First-principles data

Crystal, Space group, Theory, Atomic volume [A^3/atom], experimental value
monoclinic Bi4Se4I3Cl, #6, PBEsol, 31.3, -
VPt5Ni6, Immm, PBEsol, 12.5, -
tetragonal Nb2Co2Cu, #127, HSE06, 13.8, -
hawleyite (CdS), -, PBEsol, 24.8, volume 24.81 Å³/atom (diffraction)
tetragonal MgZr3N4, #139, r2SCAN, 11.7, -
tetragonal Sr2Ca2In2N, #141, r2SCAN, 27.5, -
cubic Zn2VO4, #227, MACE-MPA-0 (machine-learned potential), 11.1, -
rhombohedral RuPt, #166, PBEsol, 14.2, -